DFT results

HfZrTi2N2 (Pm) was studied in hybrid DFT (HSE06), where its V/N equals 13.9 Å3/atom.

Within PBEsol+D3(BJ), Cs2Al2P2S (C2/m) ((001) biaxial strain, ε = +1%) is found to have a V/N of 26.3 Å3/atom.

Within SevenNet-l3i5 (machine-learned potential), Ag2TaAsO6 (P-1) is found to have a V/N of 15.3 Å3/atom.

Within DFT (r2SCAN), In2Ga2AsP2Sb (P2) ((100) biaxial strain, ε = +2%) is found to have a V/N of 26.2 Å3/atom.

Within DFT (r2SCAN), NiCr2SnO6 (R3) is found to have a V/N of 10.3 Å3/atom.

Ga3AlN3As (Pm) was studied in DFT (PBEsol), where its V/N equals 13.5 Å3/atom.

Within vdW-DF3-opt1, CuNiP (P4/nmm) is found to have a V/N of 12.0 Å3/atom.

Within hybrid DFT (HSE06), ZrVGe (P4/nmm) is found to have a V/N of 16.7 Å3/atom.

Pt3Au6ZnHg2 (Cmm2) was studied in r2SCAN+D3(BJ), where its V/N equals 16.9 Å3/atom.

Mo3Sb (Pm-3n) was studied in SG4, where its V/N equals 16.2 Å3/atom.

Within hybrid DFT (HSE06), BiSeO (I4/mmm) (P = 4 GPa) is found to have a V/N of 19.5 Å3/atom.

sudovikovite (PtSe2) was studied in HSE06+D3(BJ) (remark: doubtful: it relaxed to a cell whose proportions differ from the given one's by over 8%), where its V/N equals 19.1 Å3/atom. Experiment gives it a volume of 20.18 Å³/atom (diffraction).

AlVO4 (F-43m) (P = 3 GPa) was studied in LDA+U, where its V/N equals 20.4 Å3/atom.

TaHfCN (R3m) was studied in optB88-vdW, where its V/N equals 11.4 Å3/atom.

CoNi2Ge3 (P4/mmm) was studied in hybrid DFT (HSE06), where its V/N equals 12.5 Å3/atom.

RuRh2Pt (I-4m2) was studied in r2SCAN+rVV10, where its V/N equals 14.0 Å3/atom.